{"compound": "Pt4Zn3Sn3", "space_group": "P2/m", "method": "GGA-PBE", "atomic volume [A^3/atom]": 19.0}
{"compound": "BaMnSb2", "space_group": "I4/mmm", "lab value": "volume = 31.22 Å³/atom (diffraction)", "method": "CHGNet 0.3.0 (machine-learned potential)", "atomic volume [A^3/atom]": 30.6}
{"compound": "NaAuTe", "space_group": "P4/nmm", "lab value": "NaAuTe (P63/mmc): volume = 25.54 Å³/atom (diffraction)", "method": "r²SCAN", "atomic volume [A^3/atom]": 25.1}
{"compound": "PbAlSiH", "space_group": "P3m1", "method": "vdW-DF-cx", "atomic volume [A^3/atom]": 18.6}
{"compound": "CoPtNi2", "space_group": "R3m", "method": "GGA-PBE", "atomic volume [A^3/atom]": 12.4}
{"compound": "Mg3ZnO4", "space_group": "Pmmm", "system": "ε_[100] = -3%, uniaxial", "method": "PET-MAD-S 1.6 (machine-learned potential)", "atomic volume [A^3/atom]": 9.2}
{"compound": "Ta", "space_group": "Im-3m", "lab value": "volume = 18.06 Å³/atom (diffraction)", "method": "LDA", "atomic volume [A^3/atom]": 17.2}
{"compound": "SrAl2SnO6", "space_group": "I-42m", "system": "at 2 GPa", "method": "rigid-ion Morse (force field)", "atomic volume [A^3/atom]": 10.3}
{"compound": "SrGa2Al2", "space_group": "Imm2", "method": "GGA-PBE", "atomic volume [A^3/atom]": 22.0}
{"compound": "In2AsSb", "space_group": "P3m1", "method": "SevenNet-l3i5 (machine-learned potential)", "atomic volume [A^3/atom]": 33.0}
{"compound": "LuYAl2O6", "space_group": "P4/mmm", "system": "under 4 GPa pressure", "method": "GGA-PBEsol", "atomic volume [A^3/atom]": 9.6}
{"compound": "Pb2ZrTiO6", "space_group": "P4mm", "method": "PET-OMAD-S+D3(BJ) (machine-learned potential)", "atomic volume [A^3/atom]": 13.1}
{"compound": "NbTaAl10", "space_group": "P312", "method": "PET-OMat-S (machine-learned potential)", "atomic volume [A^3/atom]": 16.3}
{"compound": "SnGePb", "space_group": "Imm2", "method": "PET-OMat-S (machine-learned potential)", "atomic volume [A^3/atom]": 34.5}
{"compound": "Mo3AgS3", "space_group": "P6_3/m", "method": "PET-MAD-S 1.6 (machine-learned potential)", "atomic volume [A^3/atom]": 18.2}
{"compound": "Au2CuSn", "space_group": "C2/m", "system": "under 0.5 GPa pressure", "method": "GGA-PBEsol", "atomic volume [A^3/atom]": 17.3}
{"compound": "Mn2Co5Pt3", "space_group": "P3m1", "method": "PET-OMat-S (machine-learned potential)", "atomic volume [A^3/atom]": 12.6}
{"compound": "InBi", "space_group": "F-43m", "system": "-2.4% isotropic strain within the (110) plane", "lab value": "unstrained InBi (P4/nmm): volume = 29.88 Å³/atom (diffraction)", "method": "GGA-PBE", "atomic volume [A^3/atom]": 39.2}
{"compound": "Co2TlF6", "space_group": "P1", "method": "PBE+U", "atomic volume [A^3/atom]": 14.5}
{"compound": "CoAg", "space_group": "Pm-3m", "method": "GGA-PBE", "atomic volume [A^3/atom]": 14.5}
{"compound": "Rb2Te", "space_group": "P6_3/mmc", "system": "under 3 GPa pressure", "method": "PET-MAD-S 1.6 (machine-learned potential)", "atomic volume [A^3/atom]": 36.4}
{"compound": "R8 Ge", "space_group": "R-3", "system": "+3% isotropic strain within the (0001) plane", "lab value": "unstrained Ge (Fd-3m): volume = 22.63 Å³/atom (298 K, diffraction)", "method": "GGA-PBE", "atomic volume [A^3/atom]": 22.6}
{"compound": "Ti2AlC MAX phase", "method": "GGA-PBEsol", "atomic volume [A^3/atom]": 13.6}
{"compound": "LiPdGa2", "space_group": "Fm-3m", "lab value": "volume = 13.87 Å³/atom (diffraction)", "method": "GGA-PBEsol", "atomic volume [A^3/atom]": 14.1}
{"compound": "InGa3O6", "space_group": "R3", "system": "ε_[0001] = +2.4%, uniaxial", "method": "PET-OMAD-S (machine-learned potential)", "atomic volume [A^3/atom]": 10.6}
{"compound": "In2GaAlN4", "space_group": "Fmm2", "method": "PET-OMat-S+D3(BJ) (machine-learned potential)", "atomic volume [A^3/atom]": 13.2}
{"compound": "InGa2AlO6", "space_group": "R3", "system": "ε_[1-100] = -0.75%, uniaxial", "method": "LDA", "atomic volume [A^3/atom]": 9.9}
{"compound": "Pb2SnS2Se", "space_group": "I4mm", "system": "ε_[100] = +1.5%, uniaxial", "method": "MACE-MPA-0 (machine-learned potential)", "atomic volume [A^3/atom]": 27.7}
{"compound": "Pb6C5Ge", "space_group": "P3m1", "method": "rev-vdW-DF2", "atomic volume [A^3/atom]": 20.8}
{"compound": "beta-Si3N4", "system": "initial structure: P63", "lab value": "volume = 10.39 Å³/atom (150 K, diffraction)", "method": "SevenNet-0 (machine-learned potential)", "atomic volume [A^3/atom]": 10.6}
{"compound": "Mn3TeO6", "space_group": "R3", "lab value": "Mn3TeO6 (R-3): volume = 12.11 Å³/atom (293 K, diffraction)", "method": "GGA-PBEsol", "atomic volume [A^3/atom]": 11.4}
{"compound": "WMo3N4", "space_group": "P6_3mc", "system": "under 7.5 GPa pressure", "method": "r²SCAN+SOC", "atomic volume [A^3/atom]": 9.9}